We ran r²SCAN on CuFeVO₅ (space group P1̄) and found that its V/N is 12.2 A^3/atom.
When LiBaAsP₆ (space group P1̄) is calculated with r²SCAN, the V/N is 24.7 A^3/atom.
We ran r²SCAN on CrHfS₂ (space group Cmcm) and found that its V/N is 16.8 A^3/atom.
When BaCdH₄ (space group Cmc2₁) is calculated with r²SCAN, the V/N is 14.8 A^3/atom.
When PbTa₂O₆ (space group Cmm2) is calculated with r²SCAN, the V/N is 13.9 A^3/atom.
We ran r2SCAN+D4 on LiAsTeS (space group Cm) and found that its V/N is 23.5 A^3/atom.
When RbMnN₂ (space group Fd3̄m) is calculated with r²SCAN, the V/N is 15.7 A^3/atom.
We ran PBE on La₂InSn₂ (space group P4/mbm) and found that its V/N is 30.8 A^3/atom.
Experimentally, FeVO4 (Cmcm) has a volume of 11.86 Å³/atom (diffraction). When FeVO4 (space group P-421m) is calculated with PBE+U, the V/N is 10.3 A^3/atom.
We ran r2SCAN+rVV10 on Mg2PoTe (space group Pbam) and found that its V/N is 35.3 A^3/atom.
Measurements on Au2Ga (Cmc21) find a volume of 16.81 Å³/atom (diffraction). When Au₂Ga (space group Cmc2₁) is calculated with r²SCAN, the V/N is 17.2 A^3/atom.
When Ti₃N₃Br₂Cl (space group Pmm2) is calculated with r2SCAN+D3, the V/N is 17.6 A^3/atom.
Experimentally, HfO2 (P21/c) has a volume of 11.53 Å³/atom (diffraction). We ran HSE06 on HfO₂ (space group Pca2₁) and found that its V/N is 11.1 A^3/atom.
We ran PBE on Cs4EuMgTe4 (space group I222) and found that its V/N is 49.8 A^3/atom.
When MnO2 (P42/mnm) is measured, the volume is 9.26 Å³/atom (diffraction). We ran r²SCAN on MnO₂ (space group Pbca) and found that its V/N is 9.6 A^3/atom.
When CoMnTe₂ (space group Pccm) is calculated with r2SCAN+rVV10, the V/N is 26.6 A^3/atom.
We ran r²SCAN on AgTaB₂O₆ (space group Pmn2₁) and found that its V/N is 13.4 A^3/atom.
When Sr2UF8 (space group I4/mmm) is calculated with r2SCAN+U, the V/N is 17.3 A^3/atom.
In the lab, Ce3Ni2B2N3 (I4/mmm) shows a volume of 13.01 Å³/atom (diffraction). We ran r²SCAN on Ce₃Ni₂B₂N₃ (space group I4/mmm) (no spin) and found that its V/N is 12.8 A^3/atom.
When InNbO3 (space group I-42d) is calculated with r²SCAN, the V/N is 15.1 A^3/atom.
We ran r²SCAN on CoBeB (space group Ima2) and found that its V/N is 7.6 A^3/atom.
When LuCu₃ZnS₄ (space group Pmc2₁) is calculated with r²SCAN, the V/N is 17.7 A^3/atom.
We ran r2SCAN+D4 on ScAlTe₂Cl₂ (space group P3m1) and found that its V/N is 30.2 A^3/atom.
Experiment gives B2O3 (P3121) a volume of 9.05 Å³/atom (diffraction). When B₂O₃ (space group R3̄c) is calculated with PBE, the V/N is 6.3 A^3/atom.
We ran PBE on NaLa(CO₃)₂ (space group Pmc2₁) and found that its V/N is 12.4 A^3/atom.
When NaCuMnTe₂ (space group P3m1) is calculated with r2SCAN+rVV10, the V/N is 24.9 A^3/atom.
We ran r²SCAN on Fr₂Ta₄O₁₁ (space group P3̄m1) and found that its V/N is 15.0 A^3/atom.
We ran r²SCAN on CaBi2S4 (space group R-3m) and found that its V/N is 26.2 A^3/atom.
When K₂PtAt₆ (space group P2₁/c) is calculated with r2SCAN+rVV10, the V/N is 39.5 A^3/atom.
We ran r²SCAN on Mg₂IrH₇ (space group R3̄m) and found that its V/N is 10.1 A^3/atom.
Measurements on LaMg2 (Fd-3m) find a volume of 28.14 Å³/atom (diffraction). When cubic Laves phase LaMg₂ is calculated with PBE, the V/N is 28.3 A^3/atom.
When CaFe₃Co₂ (space group P6/mmm) is calculated with r²SCAN, the V/N is 14.8 A^3/atom.